Calculated properties

Sc6InBi2S3 (C2/m) by MACE-MPA-0 (machine-learned potential) => ΔHf -1.20 eV per atom
ordered In0.25Ga0.75P (Amm2) by r2SCAN+D3(BJ)-ATM => frequency of the highest optical mode at Γ in the computed cell 396.0 cm^-1, E_mix (ref. GaP and InP, both P42/mnm) 24.59 meV per atom
Ni3Sc2Y (P4/mmm) by DFT (r2SCAN) => c-axis resistivity scaling figure of merit (ρ0λ) 8.871 10⁻¹⁶ Ω m²
2H-S2W (P6_3/mmc), pressurized to 4 GPa by rev-vdW-DF2 => calculated minimum direct energy gap 1.870 eV; vs experiment: S2W (P63/mmc) at ambient pressure: smallest direct gap 1.97 eV (spectroscopic ellipsometry)
BaLu2O4 (Cmcm) by r2SCAN+rVV10 => calculated electronic band gap 3.18 eV
Ag3PS4 (Pmn2_1), +0.5% biaxial strain parallel to (100) by GW (G0W0@r2SCAN) => calculated minimum direct energy gap 2.110 eV; vs experiment: unstrained Ag3PS4 (Pmn21): band gap 2.43 eV (powder, diffuse reflectance)
AgO6P3 (P2/m) by hybrid DFT (HSE06) => calculated electronic band gap 2.09 eV
CoPdNi2In (P3m1) by DFT-LDA => N(E) within ~0.2 eV of EF 1.367 states/eV per atom, spin polarization around the Fermi energy -71.08 %, maximum site-projected spin moment 1.755 Bohr magnetons
Hg2S3Se3Zn4 (P3m1), under uniaxial strain of +2% in the [0001] direction, other dimensions fixed by vdW-DF3-opt2 => E(ε) − E(0) 2.616 meV per atom, stress along the uniaxial loading direction (positive for tension) 2.167 GPa
AuLaSe2 (C2/m), -3% biaxial strain parallel to (001) by rMS-RPBEl => calculated minimum direct energy gap 1.534 eV
CN2NbTa2 (Pm), sheared by +4.5% between the [100] and [010] axes by DFT (PBEsol) (remark: without LO-TO splitting) => highest Γ-point phonon frequency 743 cm^-1
Ni5Pb (R32) by hybrid DFT (HSE06) => N(E) within ~0.2 eV of EF 0.316 states/eV per atom, spin polarization around the Fermi energy -15.23 %, maximum site-projected spin moment 0.932 Bohr magnetons
GaPPt5 (P4/mmm), uniaxial strain ∥ [110]: -4.5% by HSEsol => frequency of the lowest Γ-point optical mode (negative values denote imaginary frequencies) 63.55 cm^-1
SrTiN2 (P4/nmm) by RS-DDH => calculated electronic band gap 1.63 eV; vs experiment: band gap 1.63 eV (polycrystal, optical absorption edge)
CaCdO6Sn2 (Imm2) by r2SCAN+D3(BJ) => mean atomic volume 12.3 Å³/atom
GaLiMn2O4 (I-42m) by LDA+U (remark: not the ground state) => magnetic moment per atom 1.25 Bohr magnetons per atom
Na2SeI4 (I4/mmm) by DFT (PBEsol) => ΔHf -0.82 eV per atom
Cu2GaBTe4 (I-4), -1% uniaxial strain along [100] by DFT (r2SCAN) => E(ε) − E(0) 0.478 meV per atom, stress along the uniaxial loading direction (positive for tension) -0.627 GPa
Mo3N5Zr2 (P-6m2) by hybrid DFT (HSE06) => N(E) within ~0.2 eV of EF 0.369 states/eV per atom
BeCd2Se5Zn2 (Imm2) by DFT (PBEsol) => frequency of the lowest Γ-point optical mode (negative values denote imaginary frequencies) 36.83 cm^-1
Ba3LaO9Y3 (R3) by DFT (PBEsol) => bulk modulus B 109 GPa
Co9Ir2Ni (P-62m) by MACE-MPA-0 (machine-learned potential) => VRH shear modulus G 105.8 GPa, Young's modulus (Voigt–Reuss–Hill average) 274.8 GPa, frequency of the highest optical mode at Γ in the computed cell 251.8 cm^-1, E_mix (ref. Co3Ni and Co3Ir, both P-6m2) -19.33 meV per atom, isotropic Poisson ratio (VRH) 0.298, longitudinal wave speed cL in a polycrystal 5.648 km s⁻¹
ordered InP0.25Sb0.75 (R3m) by optB86b-vdW (remark: doubtful: it includes the strain energy of another functional's geometry) => ΔHf -0.05 eV per atom
β-BFe (Pnma) by PET-OMat-S (machine-learned potential) (remark: without LO-TO splitting) => highest Γ-point phonon frequency 759 cm^-1